Calculated properties

Crystal & Symmetry & System & Theory & Pourbaix decomposition energy at pH 1 and 1.23 V [eV atom⁻¹] & Mole fraction of constituent elements other than O and H leached or evolved as gas at 1.23 V, pH 1 [%] & Volume ratio of oxygen-containing solid products to the parent phase at pH 1 and 1.23 V \\
\hline
B2 CoAl & Pm-3m & pH: 1 & a Pourbaix diagram (r²SCAN, with tabulated energies of ions and oxides) & 5.53 & 100 & 0.0 \\